[r2SCAN] KZr4AlC2O2 (P63/mmc): D_calc = 5.31 g cm⁻³, cohesive energy per atom = 6.44 eV per atom, electronic DOS g(EF) = 0.285 per eV per atom
[r2SCAN] Mo3NH3 (R-3m, no. 166), ISPIN = 1: formation energy per atom = -0.09 eV per atom
[r2SCAN+rVV10] Na5Al32Ge4 (P4mm, no. 99): magnetic moment per atom = 0.00 Bohr magnetons per atom
[r2SCAN] Ta2Sn2C (P-3m1, no. 164): magnetic moment per atom = 0.00 Bohr magnetons per atom
[r2SCAN] FeNi6Al (Fm-3m): maximum magnetic moment on an individual atom = 3.25 μB, μ_0M_s = 0.85 T, magnitude of the spin polarisation P at the Fermi energy = 47 %, magnetic energy difference ΔE = E_other − EFM (lowest-energy other order) = 44 meV per magnetic atom
[r2SCAN+rVV10] LiMg3IrPtGa2 (P3m1, no. 156): volume per atom = 16.9 A^3/atom
[r2SCAN] MgSc2SiO6 (P2_1/c, no. 14): bulk modulus = 206 GPa
[r2SCAN] (110)-oriented InAlTe2 surface (I4/mcm, no. 140): E_vac − E_VBM = 4.64 eV
[HSE06] K3CuSnSi3 (Pmn2_1, no. 31): computed minimum direct energy gap = 1.52 eV, computed band gap with SOC = 1.46 eV
[HSE06] Cd3BeSe4 (P-43m, no. 215): computed band-gap energy = 2.12 eV
[r2SCAN] Li2AgMg2In3S8 (P-4, no. 81): formation energy per atom = -1.12 eV per atom
[r2SCAN] wolframite-type gallium tantalate: computed band-gap energy = 4.06 eV [expt.: band gap 4.61 eV (powder, diffuse reflectance)]
[HSE06] NbXeF7 (P2_1/c, no. 14): computed minimum direct energy gap = 5.02 eV
[r2SCAN] Ti3TaNbC4N (Cm): formation energy with respect to competing phases = 35 meV per atom, cohesive energy per atom = 7.43 eV per atom, electronic DOS g(EF) = 0.29 per eV per atom
[r2SCAN] Cs3Na2Ti8O18 (C2/m, no. 12): bulk modulus = 59 GPa
[HSE06] AsO2F (Cc, no. 9): computed minimum direct energy gap = 3.42 eV, computed band gap with SOC = 3.39 eV